{"compound": "stannite Cu2MnS4Sn", "space_group": "I-42m", "method": "PBE", "total magnetic moment per atom [μ_B/atom]": 0.61, "observed": "saturation moment per atom 0.5875 μB (in a saturating field, 1.4 K, vibrating-sample magnetometry)"}
{"compound": "S10Ta3V", "space_group": "Pm", "method": "PET-MAD-S 1.6 (machine-learned potential)", "remark": "doubtful: it relaxed to a cell whose proportions differ from the given one's by over 8%", "average volume per atom [Å^3/atom]": 28.2}
{"compound": "B2Co3Pd", "space_group": "Fmm2", "system": "AFM stacking of FM (100) layers", "method": "PBE", "total magnetic moment per atom [μ_B/atom]": 0.00}
{"compound": "FeGa3", "space_group": "P4_2/mnm", "system": "(001)-plane biaxial strain: +1.5%", "method": "PET-MAD-S 1.6+D3(BJ) (machine-learned potential)", "average volume per atom [Å^3/atom]": 15.5, "observed": "unstrained FeGa3 (P42/mnm): volume 16.12 Å³/atom (diffraction)"}